DFT results

Within r2SCAN, TiTaC2 (space group P4/mmm) (-1% [100] uniaxial strain) is found to have a calculated band gap of 0.00 eV.
Within PBE, Cr3Fe3Sn2 (space group P-6m2) (-2% [0001] uniaxial strain) is found to have a mean transverse strain of 0.604 %.
Within RPBE, MnP-type nickel monosilicide (space group Pnma) is found to have a density of states within about 0.2 eV of the Fermi level of 0.291 states/eV per atom.
Within WC, La2AuCoSb4 (space group P-4m2) is found to have a density of states within about 0.2 eV of the Fermi level of 0.593 states/eV per atom, a spin polarisation near the Fermi level of -41.44 % and a largest spin moment on one atom of 1.490 μB.
Within LDA, ScBi2SbS6 (space group R3m) is found to have a hole mass (harmonic mean over directions) of 0.350 m_e.
Within B3LYP, SnPbO3 (space group Amm2) is found to have a calculated band gap of 3.17 eV. In experiments on SnPbO3 (Fd-3m), the band gap is 2.8 eV (powder, UV-vis diffuse reflectance).
Within PBE, Ta2V3C5 (space group P-6m2) (remark: doubtful: it includes the strain energy of another functional's geometry) is found to have an energy of formation of -0.11 eV per atom.
Within MS2, manganese selenate (MnSeO4) (space group Cmcm) (spins antiparallel between neighbouring (001) planes) (remark: doubtful: it includes the strain energy of another functional's geometry) is found to have an energy relative to the ferromagnetic start of -19.83 meV per Mn atom.